We ran PBE on MnNiAgGe (F-43m, #216) and found that its magnetic moment per atom is 1.03 Bohr magnetons per atom.
When Cs₃CuCoO₄ (Cmcm, #63) is calculated with PBE+U, the volume per atom is 21.3 Å³ per atom.
When Na₅F₃Cl₂ (R-3m, #166) (3 GPa) is calculated with r2SCAN, the volume per atom is 14.7 Å³ per atom.
When ZnAl (R-3m, #166) (biaxially strained by +1% in the (0001) plane) is calculated with PBE, the min. optical phonon freq. at Γ (imag. as negative) is 123.7 cm^-1.
When MgZn7O8 (C2/m) (-0.5% biaxial strain in the (001) plane) is calculated with PET-OMAD-S (machine-learned potential), the E_strain is 0.434 meV per atom and the average of the two in-plane principal stresses (tension taken as positive) is -1.425 GPa.
We ran PBE on K3Cu3As2 (R-3m) (+3% biaxial strain in the (0001) plane) and found that its volume per atom is 26.4 Å³ per atom.
When Fe2ZrSi2 (I4/mmm) (+2.4% biaxial strain in the (001) plane) is calculated with r2SCAN, the electronic density of states near the Fermi level (within about 0.2 eV) is 0.499 states/eV per atom.
We ran RPBE on Sn₃CO₈ (C2, #5) and found that its orientationally averaged effective hole mass (harmonic average) is 3.211 m_0.
When Ni3Mn2O7 (Cmc21) is calculated with PBE+U, the computed E_CBM − E_VBM over the mesh k-points only (may exceed the true E_g, taken as 0 if below 0.1 eV) is 0.00 eV.
When rock salt GaP is calculated with RPBE+D3, the volume per atom is 17.2 Å³ per atom. In experiments on GaP (F-43m), the volume is 20.24 Å³/atom (diffraction).
When In5P4As (Imm2) is calculated with GFN1-xTB (tight binding), the bulk elastic modulus is 64 GPa.
We ran PBE+U on Na₃TlCoO₃ (Cc, #9) and found that its formation energy is -1.30 eV/atom.
We ran PBE on ScFeTa₂O₈ (Imm2, #44) and found that its formation energy is -2.65 eV/atom.
We ran r2SCAN on In2Al2PAs3 (Pm) and found that its orientationally averaged effective hole mass (harmonic average) is 0.394 m_0.
When FeCoNi₂ (R-3m, #166) (biaxially strained by -1.5% in the (0001) plane) is calculated with r2SCAN, the magnetic moment per atom is 1.47 Bohr magnetons per atom.
When Zr₂Mo₂C₃Si (P6₃mc, #186) (under uniaxial strain of -3% in the [0001] direction) is calculated with r2SCAN, the lattice parameter a is 3.236 Å, the c is 22.46 Å, the mass density is 7.151 g/cm^3, the mean nearest-neighbour distance is 2.258 Å, the min. Si–1NN distance is 2.543 Å and the maximum first-shell bond length around silicon is 2.766 Å.